Calculated properties

1. monoclinic Bi4 S7 Sn1 (No. 8), -1.5% [100] uniaxial strain: HSE calculated band gap 0.99 eV
2. tetragonal Ba1 La2 Nb2 O9 (No. 139): HSE calculated band gap 2.93 eV
3. PbGeAs2O8 (C2/m), on the lattice of BaGeAs2O8: LC-ωPBE calculated band gap 10.44 eV
4. hexagonal B3 Ru2 (No. 194), under 15 GPa pressure: GGA-PBEsol calculated band gap 0.00 eV
5. orthorhombic Rh5 Ta3 (No. 65): mBEEF calculated band gap 0.00 eV
6. cubic KMnCl3, under 2 GPa pressure: PBEsol+DMFT calculated band gap 4.38 eV
7. tetragonal Cd1 Ge1 Mn1 (No. 129): PBEsol+DMFT calculated band gap 0.00 eV
8. rhombohedral Ru4 Ti3 Zn1 (No. 166): HSE calculated band gap 0.00 eV
9. orthorhombic Al6 Cu1 Pt3 Ti2 (No. 65): LAK calculated band gap 0.00 eV
10. hexagonal Ba5 Ga5 Sn1 (No. 187), under biaxial strain of +3.6% in the (0001) plane, other dimensions fixed: HSEsol+SOC calculated band gap 0.00 eV
11. triclinic C20H16 (No. 2), under 3 GPa pressure: DFT-LDA calculated band gap 2.65 eV
12. cubic Kr (No. 225), under 8 GPa pressure: HSE06+D3 calculated band gap 9.31 eV [measured: Kr (solid, Fm-3m) at ambient pressure: band gap 11.6 eV (single crystal)]
13. Cd2Hg4Se3S3 (P1): PBEsol+D3(BJ) calculated band gap 0.00 eV
14. monoclinic Au1 Cl4 Rb1 (No. 15): TPSSh calculated band gap 2.88 eV [measured: optical gap 2.37 eV (layered ABX4 type, monoclinic, powder absorption spectroscopy)]
15. LaYH2I4 (C2/m), on the lattice of LaScH2I4: HSE06+D3(BJ) calculated band gap 3.53 eV
16. monoclinic B1 Ga3 N3 P1 (No. 8), under 9 GPa pressure: HSE (remark: doubtful) calculated band gap 0.54 eV
17. orthorhombic Ag1 In1 S1 Te1 (No. 24): HSE03 calculated band gap 0.95 eV
18. tetragonal Cs1 Na1 O4 Os1 (No. 82), under uniaxial strain of +2% in the [001] direction, other dimensions fixed: r²SCAN calculated band gap 1.35 eV
19. orthorhombic Ag1 Au4 In6 Sr2 Y4 Zn1 (No. 44): GGA-PBEsol calculated band gap 0.00 eV
20. tetragonal Ba1 Cl1 La1 S2 (No. 129): GGA-PBEsol calculated band gap 0.00 eV
21. monoclinic Mg2 O7 Ta2 (No. 12), -1.5% [100] uniaxial strain: r²SCAN calculated band gap 4.36 eV
22. WCo2Al (Fm-3m): PBEsol+DMFT calculated band gap 0.00 eV
23. rhombohedral Al2 N1 P1 (No. 160): GGA-PBEsol calculated band gap 0.00 eV
24. hexagonal Ba1 Ge3 O4 (No. 190): GW (G0W0@HSE06) calculated band gap 3.70 eV